Computed values

Mg4Zn4S7Se [P3m1] was studied in PET-OMat-S+D3(BJ) (machine-learned potential), where its formation energy equals -1.13 eV/atom. Ir2CoAl3 [P-3m1] was studied in HSE06 (remark: doubtful: it includes the strain energy of another functional's geometry), where its formation energy equals -0.93 eV/atom. Ag2AuTlTiS4 [P-42m] was studied in TPSS, where its formation energy equals -0.46 eV/atom. Within PBEsol, Ba2AgSb [Fm-3m] is found to have a formation energy of -0.72 eV/atom. Within LDA, ScNbO4 [C2/m] (remark: doubtful: it includes the strain energy of another functional's geometry) is found to have a formation energy of -3.46 eV/atom. Experimentally, GaSb (F-43m) has a formation enthalpy of -41.8 kJ/mol (298 K). Within HSE06, gallium antimonide [Pa-3] (remark: doubtful: it includes the strain energy of another functional's geometry) is found to have a formation energy of -0.12 eV/atom. WRu2Ni [P4/mmm] was studied in r2SCAN, where its formation energy equals -0.03 eV/atom. Within r2SCAN, SnSSe [Cc] is found to have a formation energy of -0.41 eV/atom. SnPtTe4 [Imma] was studied in r2SCAN, where its formation energy equals -0.27 eV/atom. Within SCAN+rVV10, Al4TeSeS2Br4 [P1] is found to have a formation energy of -1.21 eV/atom. Within MACE-MPA-0 (machine-learned potential), LaTi2PdIr [I4mm] is found to have a formation energy of -0.63 eV/atom. Within HSE06, Ti3Te [Pm-3n] (remark: doubtful: it includes the strain energy of another functional's geometry) is found to have a formation energy of -0.37 eV/atom. TaNb2SiC4 [P3m1] was studied in BEEF-vdW, where its formation energy equals 0.04 eV/atom. Within MS0, Au3GaAlSb5 [R3m] (remark: doubtful: it includes the strain energy of another functional's geometry) is found to have a formation energy of -0.04 eV/atom. Rb2ZnO2 [I4/mmm] was studied in PBEsol+D3(BJ), where its formation energy equals -1.46 eV/atom. Within BEEF-vdW, Sc3Si2 [P4/mbm] is found to have a formation energy of -0.71 eV/atom. As measured, AlZr (Cmcm) has a formation enthalpy of -106 kJ/mol (Knudsen effusion). AlZr [P4/nmm] was studied in PBEsol, where its formation energy equals -0.23 eV/atom. Within WC, MgHf3C4 [Pm-3m] is found to have a formation energy of -0.41 eV/atom. Within r2SCAN+rVV10, YCoIn5 [P4/mmm] is found to have a formation energy of -0.33 eV/atom. Within optB86b-vdW, TaPSe [Immm] is found to have a formation energy of -0.70 eV/atom. TiCu2 [P6/mmm] was studied in RPA@r2SCAN, where its formation energy equals -0.07 eV/atom. Within PBEsol, Pt5Cu [P-62m] is found to have a formation energy of 0.01 eV/atom. GaAl3As3Sb [P3m1] was studied in HSE06, where its formation energy equals -0.46 eV/atom. MnRhPtAu [Pmmm] was studied in PBEsol, where its formation energy equals -0.10 eV/atom.